DFT results

TaHf₅N₆ (P2/m, No. 10) by PET-OMat-S (machine-learned potential) -> lowest q = 0 optical phonon frequency ν_opt (minus sign if imaginary) 82.65 1/cm
TiBaO₃ (Amm2, No. 38) by SevenNet-l3i5 (machine-learned potential) -> cell volume per atom 13.6 Å3/atom; vs lab value: volume = 12.85 Å³/atom (diffraction)